[PBEsol] Nb2VMo(110) slab (space group Fm-3m, cubic), t_film = 6.7 Å: workfunction = 4.71 eV
[SevenNet-0 (machine-learned potential)] Ba2CaRuFe2O9 (space group P-3m1, trigonal): stiffness matrix element C44 = 28.54 GPa, highest Gamma-point phonon wavenumber of the calculated cell = 626.0 cm⁻¹, Voigt-Reuss-Hill Poisson ratio ν_VRH = 0.350, isotropic aggregate VP = 5.532 km s⁻¹, vt (polycrystal) = 2.659 km s⁻¹, ΘD (elastic) = 378.5 K
[PBEsol] V (space group Im-3m, cubic), Zn(V) center, 1 in every 32 substituted: density of states within about 0.4 eV of the Fermi energy = 1.485 states/eV per atom
[r²SCAN] A15 Ta3Au (space group Pm-3n): cell parameter a = 5.216 Å [measured: a = 5.22 Å (diffraction)]
[r2SCAN+D3(BJ)] triclinic BiNbO4, Ir(Nb) center (site 1 of 2), 1 in every 4 substituted: calculated E_LUMO − E_HOMO = 0.382 eV
[r²SCAN] Y2IrNi(110) slab (space group Fm-3m, cubic), t_film = 4.8 Å: density of states within about 0.2 eV of the Fermi energy = 0.632 states/eV per atom
[HSE06] Bi2Se3 (space group R-3c), (0001) surface, 9.7 Å film: γ_surf = 0.28 J m-2
[PBEsol] Sr2Cu2ZnO2Se2(100) slab (space group I4/mmm, tetragonal), t_film = 8.1 Å: γ_surf = 0.81 J m-2
[PBEsol] FeCo5Pd(11-20) slab (space group R3m, rhombohedral), t_film = 3.8 Å: γ_surf = 2.55 J m-2
[PBEsol] ZrTiAu6 (space group C2/m, monoclinic), V(Zr)⁰ center, 32-atom supercell, referenced to the pure elements: E_form = 2.88 eV
[PBEsol] BaSrSnTiO6 (space group F-43m, cubic) (remark: doubtful): hole effective mass mh* harmonically averaged over directions = 1.086 m₀
[LDA] MgTaIr2(110) slab (space group P4/mmm, tetragonal), t_film = 4.2 Å (remark: doubtful: it includes the strain energy of another functional's geometry): γ_surf = 2.54 J m-2